DFT results

Q: What does PBEsol+DMFT give for Al₄Ni₃Ag [P4̄m2, no. 115]?
A: The largest lasting moment of a d shell in the paramagnet is 0.069 μB, the largest instantaneous moment of a d shell is 0.962 μB and the mass enhancement of the quasiparticles is 1.197.

Task: estimate the LDA result for CsTlRuF6 [F-43m].
Answer: spin polarisation near the Fermi level -100 % and largest spin moment on one atom 1.446 μB

Task: estimate the optB88-vdW result for HfMnAu₆ [C2/m, no. 12].
Answer: density of states within about 0.2 eV of the Fermi level 0.431 states/eV per atom, spin polarisation near the Fermi level -17.45 % and largest spin moment on one atom 3.938 μB

In experiments on C6F4I2 (P21/c) at ambient pressure, the volume is 17.39 Å³/atom (180 K, diffraction).
Q: What does PET-OMat-S+D3(BJ) (machine-learned potential) give for C₆F₄I₂ [P2₁/c, no. 14] (at p = 2 GPa)?
A: The volume is 16 Å³ per atom.

Task: estimate the BEEF-vdW result for Sr₃V₂Se₇ [I4/mmm, no. 139] (at p = 3 GPa).
Answer: density of states within about 0.4 eV of the Fermi level 0.597 states/eV per atom, spin polarisation near the Fermi level 68.70 % and largest spin moment on one atom 1.204 μB

Q: What does r²SCAN give for Nb₂CrMn₃Ru₆ [C2/m, no. 12]?
A: The volume is 14 Å³ per atom.

Q: What does SevenNet-l3i5 (machine-learned potential) give for Ni₂AgAl₅ [P2, no. 3]?
A: The volume is 14 Å³ per atom.

Task: estimate the r2SCAN+D3(BJ) result for C₂H₁₀N₂O₅ [P2₁2₁2, no. 18] ((100) plane strained biaxially by +0.8%) (remark: doubtful).
Answer: hole mass (harmonic mean over directions) 4.635 m_e

Q: What does DD-RSH-CAM give for C₇H₇BrN₂S [P1̄, no. 2] (at p = 3 GPa)?
A: The computed band gap is 5.4 eV.

Task: estimate the r²SCAN result for InGa₂AlAs₄ [Pm, no. 6].
Answer: lattice constant a 7.076 Å, lattice constant b 4.088 Å, lattice constant c 7.085 Å, density 4.991 g/cm³, mean distance to the nearest neighbour 2.475 Å and β of the conventional cell 109.4 °

Q: What does HSE06 give for Ca₂LaAsO₆ [P2₁/c, no. 14] (keeping the Ca₂LaSbO₆ lattice)?
A: The computed band gap is 4.6 eV.

Task: estimate the HSE06 result for Ba₂Mg₂As₂O [I4/mmm, no. 139].
Answer: computed smallest direct gap 1.072 eV

Q: What does MACE-MPA-0 (machine-learned potential) give for Co₅Al₇ [Amm2, no. 38]?
A: The lowest optical phonon at the zone centre (negative if imaginary) is 78.03 cm⁻¹.

Task: estimate the PBEsol result for HfZrN2 [C2/m] (-0.5% biaxial strain in the (001) plane).
Answer: volume 12 Å³ per atom

Q: What does revTPSS give for MnFe₂Pt₂Co [P4/mmm, no. 123] (remark: doubtful: it includes the strain energy of another functional's geometry)?
A: The energy of formation is -0.2 eV per atom.

Q: What does r²SCAN give for BaSrMnO₄ [I4mm, no. 107] (remark: doubtful)?
A: The mean electron mass is 0.40 electron masses.